DFT results

* La5YO9 [No. 157], substitutional scandium on the lanthanum site (7-fold site), 1 in 10: r²SCAN a 6.692 Å, c 6.048 Å, average nearest-neighbor distance at the 7-coordinate dopant site 2.437 Å, relative variation of the volume per atom -2.152 %
* ordered Cd0.75Zn0.25Te [No. 26], neutral copper interstitial, 32-atom cell: r²SCAN max. displacement of host atoms 0.096 Å
* Ni4ZnO5(100) [No. 12], 4.3 Å film: GGA-PBEsol (remark: not the ground state; doubtful: the cells may be in different spin or electronic states, so their differences needn't come from the stated change) electronic density of states near the Fermi level (within about 0.2 eV) 0.748 states/eV per atom
* Te4O9 [No. 148], substitutional bismuth on the tellurium site (6-fold site), 1 in 8: rev-vdW-DF2 (remark: doubtful) total magnetization of the cell 0.333 μB, largest single-site spin moment (m_max) 0.022 μB
* hexagonal Be3N2(10-10), 4.9 Å film: N12-SX theoretical minimum direct band gap 4.093 eV; vs observed: Be3N2 (Ia-3): band gap 3.8 eV (film, ellipsometry)
* Ti2CSb [P63/mmc], (10-10) surface, 5.6 Å film: r²SCAN vacuum work function 3.19 eV
* HSbS2 [No. 2], neutral vacancy on the antimony sublattice, 32-atom cell: r²SCAN+D3(BJ) total magnetization of the cell 1 μB, largest single-site spin moment (m_max) 0.177 μB
* WSTe [No. 187], neutral hydrogen interstitial, 24-atom cell, from the pure elements: r²SCAN (remark: doubtful: it includes the strain energy of another functional's geometry) defect formation energy 0.45 eV
* Sr2ZnAsBi [No. 2], substitutional cesium on the strontium site (3-fold site), 1 in 12: PET-MAD-S 1.6 (machine-learned potential) energy of substitution 2.22 eV
* Sn5Si7 [No. 25], substitutional arsenic on the silicon site (site 3 of 7), 1 in 14: GGA-PBEsol theoretical E_gap (HOMO-LUMO) 0.000 eV
* MoSi5C6 [No. 156], substitutional gallium on the silicon site (site 4 of 5), 1 in 20: r²SCAN+SOC energy of substitution 1.88 eV
* CaZnW2O8 [No. 82]: r²SCAN (remark: doubtful) directionally averaged hole effective mass (harmonic mean) 2.048 m₀
* Mn3Co2(110) [No. 12], 8.8 Å film: r²SCAN (remark: doubtful) theoretical E_gap 0.00 eV
* CuBiO3(100) [No. 62], 9.9 Å film: r²SCAN (remark: doubtful: it includes the strain energy of another functional's geometry) surface formation energy 0.43 J/m²
* ScGa3Al2N6 [P2]: HSE theoretical E_gap 4.19 eV
* GdCd2 [No. 191]: PBEsol+U electronic density of states near the Fermi level (within about 0.4 eV) 0.631 states/eV per atom, spin polarisation near the Fermi level 18.11 %, largest single-site spin moment (m_max) 7.067 μB